rSCAN gives ZrW₃Si₄ in No. 25 (shear strain of +1.5% between the [001] and [010] directions) a density of states within about 0.2 eV of the Fermi level of 0.383 states/eV per atom.
vdW-DF gives α-CsReO4 in I41/amd a formation energy of -2.25 eV/atom. In the lab, CsReO4 (Pnma) shows a formation enthalpy of -1076 kJ/mol (298 K).
GLLB-SC gives cubic AlAs ((110) in-plane biaxial strain of +1.6%, no out-of-plane cell relaxation) a hole mass (harmonic mean over directions) of 0.276 m_e.
MACE-MPA-0 (machine-learned potential) gives NiSb3 in Im-3 (-0.5% biaxial strain in the (110) plane) an energy relative to the unstrained cell of 0.522 meV/atom and a mean in-plane stress, positive in tension of -0.682 GPa.
DFT-r2SCAN predicts that ordered Mo₀.₅W₀.₅N in No. 164 has a density of states within about 0.4 eV of the Fermi level of 0.435 states/eV per atom and an energy relative to the P-6m2 order with 12% unlike pairs of 0.246 meV/atom.
PET-MAD-S 1.6 (machine-learned potential) predicts that CaMgSi in Pnma (-0.75% biaxial strain in the (001) plane) has a volume of 22.6 Å³/atom. Experiment gives unstrained CaMgSi (Pnma) a volume of 22.68 Å³/atom (100 K, diffraction).
DFT-PBEsol predicts that HfSiC₂ in No. 186 ((0001) in-plane biaxial strain of +1%) has a computed band gap of 1.02 eV.
DFT-PBEsol gives CoPdNi₂ in No. 12 (+2% axial strain in the [100] direction) a volume of 11.7 Å³/atom.
PBEsol+SOC gives Ru₃NiSi₄ in No. 6 ((100) in-plane biaxial strain of -3.6%) a density of states within about 0.2 eV of the Fermi level of 0.370 states/eV per atom.
PET-OMAD-S+D3(BJ) (machine-learned potential) predicts that HfGeSiN₄ in No. 6 has a lowest optical phonon at the zone centre (negative if imaginary) of -185.2 cm⁻¹.
DFT-PBEsol predicts that CrCuSeTe in No. 156 (+0.8% axial strain in the [0001] direction) has a volume of 18.7 Å³/atom.
optB88-vdW gives Ag₅Cu₂Al₅ in No. 156 a volume of 16.2 Å³/atom.
DFT-PBEsol gives Bi₂TaNb₃Ge₄Sb₂ in No. 107 a formation energy of -0.26 eV/atom.
PBE+D3(BJ) gives rhombohedral Al₄C₃ (+2% axial strain in the [0001] direction) an energy relative to the unstrained cell of 5.255 meV/atom and a uniaxial stress, positive in tension of 7.008 GPa.
DFT-r2SCAN gives hcp Li in No. 194 (shear strain of +5.4% between the [112̄0] and [11̄00] directions) a lowest optical phonon at the zone centre (negative if imaginary) of 105.4 cm⁻¹.
LAK gives HTaO₃ in No. 167 a volume of 9.1 Å³/atom.
rSCAN gives TiNi in P4/nmm (at 7.5 GPa) (remark: doubtful: it includes the strain energy of another functional's geometry) an enthalpy relative to the P-6m2 structure of -252.1 meV/atom.
DFT-PBEsol predicts that ordered Cd₀.₅Zn₀.₅Se in No. 160 has a volume of 25.2 Å³/atom.
rev-vdW-DF2 gives cinnabar-type HgTe a lowest optical phonon at the zone centre (negative if imaginary) of 24.03 cm⁻¹.
DFT-r2SCAN gives Cu3Au-type NiPt₃ (remark: not the ground state) a volume of 14.3 Å³/atom.
PET-MAD-S 1.6 (machine-learned potential) predicts that Li₂GeMoSe₆ in No. 148 has a volume of 20.2 Å³/atom.
r2SCAN0 gives ScPb2NbO6 in Amm2 a computed band gap of 4.90 eV. In experiments on ScPb2NbO6 (alloy, Pm-3m), the band gap is 3.2 eV (optical absorption edge).
DFT-PBE gives triclinic CaGe₂O₅ (+3% axial strain in the [010] direction) (remark: doubtful) a hole mass (harmonic mean over directions) of 3.027 m_e.
PBE+D3 predicts that Mg₃Cd₂Zn₃O₈ in No. 156 has a hole mass (harmonic mean over directions) of 0.804 m_e.
PET-OMat-S (machine-learned potential) gives LaAu₃InAl in No. 10 a bulk modulus of 89 GPa.
HSEsol gives LiCoF4 in P21/c (spins ferromagnetic) a computed band gap of 3.75 eV.
DFT-PBEsol predicts that PdAg₂ZnAl₄ in No. 38 ((010) in-plane biaxial strain of +0.8%) (remark: doubtful) has an energy relative to the unstrained cell of 0.951 meV/atom.
PET-MAD-S 1.6 (machine-learned potential) predicts that Ca4SbNbS8 in C2/m has a volume of 24.5 Å³/atom.
WC gives Hf3TiS8 in P2/m (remark: doubtful) a mean electron effective mass of 0.62 m_e.
LAK predicts that CrOsO6 in P4/mbm has a density of states within about 0.4 eV of the Fermi level of 0.428 states/eV per atom.
DFT-PBEsol gives Ru₂CoNi in No. 47 a density of states within about 0.2 eV of the Fermi level of 1.307 states/eV per atom, a mean Fermi velocity of 3.362 10⁵ m/s, a spin polarisation near the Fermi level of -5.19 % and a largest spin moment on one atom of 1.039 μB.
Stillinger-Weber (force field) predicts that ordered Hg₀.₅Zn₀.₅Te in No. 156 ((0001) in-plane biaxial strain of -0.75%) has a volume of 30.6 Å³/atom.